We ran DFT-HSE06 on Li3AgH4S4 in #3 and found that its directional harmonic mean hole mass ⟨1/mh*⟩⁻¹ is 0.988 m0. We ran PET-OMat-S (machine-learned potential) on AlB2-type hafnium diboride in #191 and found that its elastic modulus C44 is 254.9 GPa, its Voigt-Reuss-Hill Poisson ratio ν_VRH is 0.127, its longitudinal wave speed cL in a polycrystal is 7.063 km s⁻¹, its vt (polycrystal) is 4.616 km s⁻¹ and its θD from elastic constants is 700.2 K. Experimentally, it has a Poisson's ratio of 0.12 (polycrystal) and a Debye temperature of 550 K.